First-principles data

## Pd-Au-Sn compound PdAu₆Sn [I4/mmm]
OFR2 results
average volume per atom: 17.3 Å3/atom

## ordered Hf₀.₇₅Ti₀.₂₅TaSi [Amm2], -2% uniaxial strain along [010]
DFT (PBEsol) results
average volume per atom: 16.9 Å3/atom

## americium diiodide [P2₁/c]
DFT (r2SCAN) results
average volume per atom: 41.1 Å3/atom
observed: volume = 41.68 Å³/atom (diffraction)

## cadmium hexafluorozirconate [P3̄1c]
DFT (r2SCAN) results
m_e*: 0.69 m0

## GeSb₄Se₇ [P3̄m1], at 2 GPa
vdW-DF-cx results
average volume per atom: 25.5 Å3/atom

## Mn-Fe-Pt-Ni compound MnFe₃PtNi₃ [P4̄m2]
DFT (r2SCAN) results
E_form: -0.08 eV per atom

## NbMoSi₂C₄ [P3m1], P3m1 order with 10% unlike pairs
DFT (PBEsol) results
computed electronic band gap: 0.00 eV

## Nd₂AlNO₃ [I4mm]
BEEF-vdW results
E_form: -2.77 eV per atom

## CdBe₄S₃Te₂ [Imm2], +1.12% shear strain between [001] and [100]
M06-SX results
computed electronic band gap: 1.66 eV

## Sr2In6Sn [P-3m1]
DFT (r2SCAN) results
Voigt–Reuss–Hill shear modulus: 17.77 GPa
Young's modulus E in the Hill approximation: 46.60 GPa
elastic stiffness c11: 65.41 GPa
elastic stiffness c12: 29.63 GPa
elastic stiffness c13: 28.13 GPa
elastic stiffness c33: 68.28 GPa

## CoAu₃C₆N₆ [P3̄1m]
DFT (r2SCAN) results
avg. NN distance r_NN: 1.354 Å

## Cs₂Tl₂NiPdSe₄ [Pmm2]
r2SCAN+rVV10 results
E_form: -0.69 eV per atom